Calculated properties

GGA-PBE gives Cs3RbH4 in Pm-3m a direction-averaged optical dielectric constant of 3.085.

GGA-PBE predicts that rock-salt NaBr in Fm-3m has a direction-averaged optical dielectric constant of 2.835, a n∞ (orientational average) of 1.684 and an optical anisotropy Δn (ne − no) of 0.000. Measurements on NaBr (Fm-3m) find an electronic permittivity of 2.62 (NaCl type) and a refractive index of 1.641 (at 589 nm, 298 K).

GGA-PBE gives BiCo2Zr2Sb in P-4m2 (remark: doubtful) a direction-averaged optical dielectric constant of 19.68 and a n∞ (orientational average) of 4.436.

GGA-PBEsol gives Pb2ZrTiO6 in P4mm a direction-averaged optical dielectric constant of 6.537, a n∞ (orientational average) of 2.557 and an optical anisotropy Δn (ne − no) of -0.083. Measurements on PbZr0.5Ti0.5O3 (alloy, P4mm) find a refractive index of 2.54 (film, ellipsometry at 633 nm). Measurements on PbZr0.5Ti0.5O3 (perovskite, P4mm) find an electronic permittivity of 5.64 (film, spectroscopic ellipsometry).

GGA-PBE predicts that CsRbSnCl6 in F-43m has a direction-averaged optical dielectric constant of 2.905, a n∞ (orientational average) of 1.704 and an optical anisotropy Δn (ne − no) of 0.000.

GGA-PBEsol predicts that GeSi2N4 in I-42d has a direction-averaged optical dielectric constant of 5.052, a n∞ (orientational average) of 2.248 and an optical anisotropy Δn (ne − no) of -0.002.

GGA-PBE gives Sn2TiO6 in C222 a direction-averaged optical dielectric constant of 3.004.

GGA-PBEsol gives spinel zinc gallium oxide a direction-averaged optical dielectric constant of 4.195, a n∞ (orientational average) of 2.048 and an optical anisotropy Δn (ne − no) of 0.000. Experiment gives ZnGa2O4 (Fd-3m) an electronic permittivity of 3.78 (single crystal, infrared ellipsometry) and a refractive index of 1.948 (spinel, single crystal, at 600 nm, ellipsometry).